Sr₃ZrSn₂O₉ (Cmmm, #65), (010) biaxial strain, ε = -2% by rigid-ion Morse (force field) => volume 13.4 Å³ per atom
CaCO₃ (Pnma, #62), (001) biaxial strain, ε = -0.8% by DFT-PBEsol => volume 12.3 Å³ per atom [experiment: unstrained CaCO3 (Pnma): volume = 11.35 Å³/atom (diffraction)]
Pt₃RhAl₄ (R3, #146) by DFT (LDA) => volume 14.0 Å³ per atom
AlB₄P₅ (R3m, #160) by DFT-PBEsol => volume 13.0 Å³ per atom